{"formula": "CsCl-type LiAg", "sg": "Pm-3m, No. 221", "experiment": "volume = 15.90 Å³/atom (diffraction)", "xc": "r²SCAN", "atomic volume [Å³/atom]": 16}
{"formula": "NaCaBeSi2O6F", "sg": "P212121", "experiment": "volume = 11.42 Å³/atom (diffraction)", "xc": "r²SCAN", "atomic volume [Å³/atom]": 11}
{"formula": "NpRu6Al5", "sg": "C2/m", "xc": "r²SCAN", "atomic volume [Å³/atom]": 14}
{"formula": "FeB-type HfB", "sg": "Pnma", "xc": "GGA-PBEsol", "atomic volume [Å³/atom]": 13}